wurtzite BeO by DFT (r2SCAN) -> volume 7 Å³/atom; vs experimental value: volume = 6.90 Å³/atom (diffraction)
Na2CuFeF6 (P21/c) by PBE+U -> volume 13 Å³/atom
LiLaHfTiO6 (F-43m), at 5 GPa by DFT (r2SCAN) -> volume 12 Å³/atom
NiRu (P4/mmm) by DFT (PBEsol) -> volume 12 Å³/atom
Mn6TaPtN2 (P4/mmm) by PET-OMat-S (machine-learned potential) -> volume 11 Å³/atom
W2Nb3 (Fmmm) by PET-MAD-S 1.6 (machine-learned potential) -> volume 17 Å³/atom
Y3Si2I (P-3m1) by DFT (PBEsol) -> volume 26 Å³/atom
Zn5Sb (R32) by revPBE -> volume 20 Å³/atom
CuAgBr2 (R3m) by GFN1-xTB (tight binding) -> volume 28 Å³/atom
AgCuO4 (Amm2) by DFT (PBE) -> volume 11 Å³/atom
TaCu (P4/nmm) by EAM (force field) (remark: doubtful: it relaxed to a cell whose proportions differ from the given one's by over 8%) -> volume 15 Å³/atom
monoclinic ZrO2 by PET-MAD-S 1.6+D3(BJ) (machine-learned potential) -> volume 12 Å³/atom; vs experimental value: volume = 11.88 Å³/atom (diffraction)
Au2PbPBi (Amm2) by DFT (PBEsol) -> volume 27 Å³/atom
PbPN3 (Amm2) by DFT (PBEsol) -> volume 15 Å³/atom
NiSc (Pm-3m) by DFT (PBEsol) -> volume 15 Å³/atom; vs experimental value: volume = 15.94 Å³/atom (diffraction)
ordered Hf0.5Zr0.5O2 (P21/m), ε_biax = +2% in the (001) plane by DFT (PBEsol) -> volume 11 Å³/atom
WVSn2S8 (C2/m), uniaxial strain ∥ [010]: +1.5% by PET-OMAD-S (machine-learned potential) -> volume 22 Å³/atom
alpha-Ti by revTPSS -> volume 17 Å³/atom; vs experimental value: volume = 17.66 Å³/atom (diffraction)
ScTaPtZn (P4mm) by DFT (PBE) -> volume 17 Å³/atom
HfTe2 (P-3m1) by rev-vdW-DF2 -> volume 30 Å³/atom
C (R-3) by DFT (PBEsol) -> volume 6 Å³/atom; vs experimental value: C (Fd-3m): volume = 5.67 Å³/atom (diffraction)
InAlAsSb (Pmm2), +1.5% biaxial strain in the (100) plane by DFT (PBE) -> volume 30 Å³/atom
ordered PbS0.5Se0.25Te0.25 (P2/m), ε_biax = -1% in the (001) plane by DFT (PBE) -> volume 30 Å³/atom
EuSrO2 (P2/m) by DFT (PBE) -> volume 17 Å³/atom